formula & space group & system & theory & result & expt. \\
\hline
Co3NiC2 & Pm & +2.4% biaxial strain in the (001) plane, other dimensions held & SevenNet-0 (machine-learned potential) & strain-induced change in total energy 18.12 meV atom⁻¹; mean in-plane stress (negative in compression) 12.28 GPa & - \\
In3GaTe3Se & Immm & +2.4% uniaxial strain along [100], other dimensions held & r2SCAN & average nearest-neighbor distance 2.951 Å; minimum first-shell distance around Te 2.971 Å; largest Te–ligand distance in the first coordination shell 3.145 Å & - \\
NbW2Mo2 & Fmmm & +2% uniaxial strain along [100] & PET-MAD-S 1.6 (machine-learned potential) & strain-induced change in total energy 4.832 meV atom⁻¹; uniaxial stress σ (positive in tension) 4.761 GPa & - \\
AlGaO3 & R3c & +1.2% biaxial strain in the (0001) plane & LDA & volume per atom 9.0 Å³/atom & - \\
NiAs-type TiTe & - & - & PBEsol & ΔH$_{f}$ -0.69 eV/atom & - \\
cubic SnZrBa$_{2}$O$_{6}$ & Fm$\bar{3}$m & - & HSE06 & theoretical lowest direct band-gap energy E$_{dir}$ 5.931 eV & BaZr0.5Sn0.5O3 (alloy, Pm-3m): band gap = 4.2 eV (UV-vis diffuse reflectance at room temperature) \\
orthorhombic CdPb$_{3}$SeTe$_{3}$ & Pmmm & -3.6% uniaxial strain along [010], other dimensions held & PET-OMat-S (machine-learned potential) & strain-induced change in total energy 13.57 meV atom⁻¹; uniaxial stress σ (positive in tension) -4.043 GPa & - \\
hexagonal VZrS$_{4}$ & P$\bar{6}$m2 & +1% biaxial strain in the (0001) plane, other dimensions held & PBE & D(E) averaged from about 0.2 eV below to about 0.2 eV above E$_{F}$ 0.341 states/eV per atom; near-E$_{F}$ spin polarization -49.65 %; largest local spin magnetic moment μ$_{spin}$ 0.827 Bohr magnetons & - \\